crystal  symmetry  system  method  remark  result  experiment
CuGaS2  Pmn21  -  AM05  -  DOS within ~0.2 eV of E_F 0.034 states/eV per atom  -
Sr2CoMnO5  P4/mmm  +1.2% uniaxial strain along [001]  revPBE  -  DOS within ~0.2 eV of E_F 0.657 states/eV per atom; spin polarization ratio near the Fermi energy -72.39 %; largest on-site spin moment 3.163 μB; E_strained − E_unstrained 1.163 meV/atom; σ_uniaxial (tensile > 0) 2.167 GPa  -
VTiSi2  Cmmm  -  DFT (PBEsol)  -  DOS within ~0.2 eV of E_F 0.663 states/eV per atom; ⟨v_F⟩ 3.285 10⁵ m/s  -
NiCuMg  P3m1  -  DFT (PBEsol)  -  DOS within ~0.2 eV of E_F 0.626 states/eV per atom  -
BiFeO3  R3c  spins ferromagnetic  r2SCAN meta-GGA  -  DOS within ~0.2 eV of E_F 0.300 states/eV per atom; spin polarization ratio near the Fermi energy -28.48 %; largest on-site spin moment 3.732 μB  BiFeO3 (rhombohedrally distorted perovskite, R3c): ordered moment 4.11 μB (single crystal, for Fe)
ScFeRh  Imma  -3% equibiaxial strain in (001)  DFT (PBE)  -  DOS within ~0.2 eV of E_F 0.842 states/eV per atom; spin polarization ratio near the Fermi energy 3.39 %; largest on-site spin moment 2.068 μB; average in-plane stress (tensile positive) -6.836 GPa  -
LaH2  Fm-3m  on the lattice of LuH2  r2SCAN meta-GGA  -  DOS within ~0.2 eV of E_F 0.215 states/eV per atom; ⟨v_F⟩ 7.301 10⁵ m/s; C11 165.2 GPa; C12 196.5 GPa; C44 12.45 GPa  -
Na4HgTl3  P-4m2  -  DFT (PBEsol)  doubtful  DOS within ~0.2 eV of E_F 0.230 states/eV per atom  -
δ-WC  -  [1-100], [11-20] shear strain component = +2.4%  WC+SOC  -  DOS within ~0.2 eV of E_F 0.155 states/eV per atom; ⟨v_F⟩ 4.847 10⁵ m/s  -
ordered NiGa0.5Al0.5  P4/mmm  -  RPBE  -  DOS within ~0.2 eV of E_F 0.443 states/eV per atom; ⟨v_F⟩ 6.729 10⁵ m/s  -
NaCl-type GaSb  -  -  PBE+D3(BJ)  -  DOS within ~0.2 eV of E_F 0.556 states/eV per atom; ⟨v_F⟩ 11.84 10⁵ m/s  -
Ba2MnNiO6  P4/mmm  -  DFT (PBEsol)  -  DOS within ~0.2 eV of E_F 0.943 states/eV per atom; spin polarization ratio near the Fermi energy 2.22 %; largest on-site spin moment 2.287 μB  -